{"compound": "KNaRu2O6", "space_group": "C2/c", "method": "DFT-HSE06", "remark": "not the ground state", "theoretical largest eigenvalue gap in the neighborhood of the Fermi level [eV]": 2.304, "theoretical gap between the highest occupied and lowest unoccupied levels [eV]": 2.304, "largest atomic spin magnetic moment [μ_B]": 0.487}
{"compound": "tetragonal BaTiO3", "space_group": "P4mm", "system": "Sc substituting for Ba, 1 in 8", "experiment": "BaTiO3 (P4mm): band gap 3.3 eV (n-type)", "method": "AM05", "theoretical largest eigenvalue gap in the neighborhood of the Fermi level [eV]": 2.313, "theoretical gap between the highest occupied and lowest unoccupied levels [eV]": 0.000}
{"compound": "TeI₄ (tellurium(IV) iodide)", "space_group": "P-1, triclinic", "system": "sulfur dopant on an iodine site (S_I) (1-fold site), sublattice concentration 1/24", "method": "HSE06+D3(BJ)", "remark": "doubtful: a missing or small moment may come from starting with too little spin, or none", "theoretical largest eigenvalue gap in the neighborhood of the Fermi level [eV]": 1.863, "theoretical gap between the highest occupied and lowest unoccupied levels [eV]": 0.000}
{"compound": "cubic double perovskite strontium aluminum niobate", "system": "sodium dopant on a niobium site (Na_Nb), sublattice concentration 1/4", "method": "DFT (LDA)", "remark": "doubtful: the moment doesn't fit the electron count, so bands are partly filled on this k-mesh", "theoretical largest eigenvalue gap in the neighborhood of the Fermi level [eV]": 2.741, "theoretical gap between the highest occupied and lowest unoccupied levels [eV]": 0.000}
{"compound": "ZrICl", "space_group": "C2/m", "system": "Br substituting for Cl, 5.56% Br", "method": "HSE06+D3(BJ)", "theoretical largest eigenvalue gap in the neighborhood of the Fermi level [eV]": 1.137, "theoretical gap between the highest occupied and lowest unoccupied levels [eV]": 1.137}
{"compound": "Ga₈Te₃SeS₄", "space_group": "P1, triclinic", "system": "neutral sulfur antisite on the tellurium site (S_Te) (site 3 of 3), periodic cell with 32 atoms", "method": "PBE0-1/3", "theoretical largest eigenvalue gap in the neighborhood of the Fermi level [eV]": 2.534, "theoretical gap between the highest occupied and lowest unoccupied levels [eV]": 2.534}
{"compound": "ordered GeS₀.₂₅Se₀.₇₅", "space_group": "P2₁, monoclinic", "system": "antimony dopant on a selenium site (Sb_Se) (site 1 of 3), sublattice concentration 1/12", "experiment": "GeS0.25Se0.75 (alloy, Pnma): band gap 1.27 eV (nanostructure, diffuse reflectance)", "method": "DFT-HSE06", "theoretical largest eigenvalue gap in the neighborhood of the Fermi level [eV]": 0.825, "theoretical gap between the highest occupied and lowest unoccupied levels [eV]": 0.000}
{"compound": "Sn2SSe3", "space_group": "P3m1", "system": "neutral S vacancy (site 1 of 2), 36-atom cell", "method": "r2SCAN+D3(BJ)-ATM", "theoretical largest eigenvalue gap in the neighborhood of the Fermi level [eV]": 0.931, "theoretical gap between the highest occupied and lowest unoccupied levels [eV]": 0.931}